Ni3CuAl4 (space group R-3m), +2% biaxial strain in the (0001) plane, other dimensions held / PBEsol / density of states N(E) averaged over approximately EF ± 0.2 eV 0.344 states/eV per atom / energy relative to the unstrained structure 11.49 meV/atom / average in-plane stress (tensile positive) 7.354 GPa
InNbO4 (space group Cmmm), +3.6% biaxial strain in the (010) plane / PBE / cell volume per atom 13.5 Å3/atom [measured: unstrained InNbO4 (P2/c): volume 11.96 Å³/atom (diffraction)]